DFT results

formula & symmetry & case & functional & remark & result & lab value \\
\hline
Fr2CuAgO4 & Amm2 & - & r²SCAN & - & static dielectric constant 7 & - \\
YZrZn2 & P4/mmm & - & SevenNet-0 (machine-learned potential) & - & volume 21 Å³/atom & - \\
HfNbMn2 & P4/mmm & - & PET-OMat-S (machine-learned potential) & - & lowest optical phonon at the zone centre (negative if imaginary) 93.43 cm⁻¹ & - \\
CaZrO3 & R-3 & - & MS-PBEl & doubtful & hole mass (harmonic mean over directions) 2.590 m_e & - \\
Ge2MnSe4 & R-3m & - & r2SCAN+rVV10 & - & lattice constant a 3.710 Å; lattice constant c 38.64 Å; density 5.580 g/cm³; mean distance to the nearest neighbour 2.556 Å; shortest distance from Ge to its first shell of neighbours 2.547 Å; longest distance from Ge to its first shell of neighbours 2.547 Å & - \\
SnO2 & Pmn21 & - & r²SCAN & doubtful: this method may have relaxed the cell to another structure than the given one & static dielectric constant 40 & SnO2 (P42/mnm): static permittivity = 9 (ceramic) \\
NaZn2GaO4 & I-42m & - & HSE & - & calculated band gap 3.3 eV & - \\
BaAuAs & P-6m2 & - & r2SCAN+D3(BJ) & - & volume 27 Å³/atom & - \\
Pb3HgSe4 & P4/mmm & - & HSE & - & volume 28 Å³/atom & - \\
Cd2Sn2AsP2Sb & C2 & - & revTPSS & doubtful: it includes the strain energy of another functional's geometry & formation energy 0.0 eV/atom & - \\
AlGaSeS & Pm & - & BLYP+D3(BJ) & - & static dielectric constant 9 & - \\
Cu2SiS3 & Cmc21 & biaxial ε∥ = +0.75%, (010) plane & GGA-PBEsol & - & energy relative to the unstrained cell 0.986 meV/atom; mean in-plane stress, positive in tension 1.230 GPa & - \\
SrNiCu2 & R3m & - & LAK & - & density of states within about 0.2 eV of the Fermi level 0.449 states/eV per atom; mean Fermi velocity 5.517 10⁵ m/s & - \\
NaCdP & F-43m & - & HSE & - & volume 22 Å³/atom & - \\
NiSn & P213 & - & HSE & without LO-TO splitting & highest zone-center phonon frequency 195 cm-1 & - \\
K2CaCdSb2 & P-4m2 & +1.2% uniaxial strain along [100] & PET-MAD-S 1.6 (machine-learned potential) & - & volume 35 Å³/atom & - \\
CsBiSeS & Cm & - & GGA-PBEsol & - & mean electron effective mass 0.19 m_e & - \\
rhombohedral Bi2Te3 & - & under uniaxial strain of +3% in the [11-20] direction & rev-vdW-DF2 & - & volume 36 Å³/atom & unstrained Bi2Te3 (R-3m): volume = 33.87 Å³/atom (diffraction) \\
LuScAs2O8 & I-4 & - & GGA-PBEsol & - & static dielectric constant 15 & - \\
NaAlHfO4 & I-4 & - & r²SCAN & doubtful & hole mass (harmonic mean over directions) 3.870 m_e & - \\
RbLiSO4 & F-43m & - & GGA-PBEsol & - & lowest optical phonon at the zone centre (negative if imaginary) -88.92 cm⁻¹ & - \\
ordered Zr0.25Ti0.75B & Pmm2 & - & GAM & doubtful: it includes the strain energy of another functional's geometry & formation energy -0.7 eV/atom & - \\
HfCl2IBr & Pc & - & HSEsol & - & calculated band gap 3.7 eV & - \\
Li3CrMo2O6 & C2/m & - & r²SCAN & not the ground state; doubtful & density 5.513 g/cm³; mean distance to the nearest neighbour 2.003 Å; lattice constant a 4.863 Å; lattice constant b 8.837 Å; lattice constant c 5.297 Å; β of the conventional cell 107.4 ° & - \\
Pb4SSe2Te & R3m & P = 4 GPa & GFN1-xTB (tight binding) & - & volume 25 Å³/atom & - \\
Na4Ag2BrCl5 & Cmmm & - & HSE & - & calculated band gap 3.1 eV & - \\
Zr4N2SbS & P-6m2 & - & r²SCAN & doubtful & resistivity from phonons at 300 K (along c) 48.51 μΩ cm & - \\
Pt2AlGaGe2 & P-4m2 & - & r2SCAN+SOC & - & volume 17 Å³/atom & - \\
Pt2Mo-type VNi2 & Immm & +1% uniaxial strain along [001] & vdW-DF3-opt2 & - & volume 11 Å³/atom & unstrained VNi2 (Immm): volume = 11.57 Å³/atom (diffraction) \\
PbBi2ZrO6 & R3 & - & HLE17 & - & mean electron effective mass 1.00 m_e & - \\
Mg2LiAg & Fm-3m & - & WC+SOC & - & calculated band gap 0.0 eV & - \\
NbMoAgAl5 & Pmm2 & - & vdW-DF & - & density of states within about 0.2 eV of the Fermi level 0.346 states/eV per atom & - \\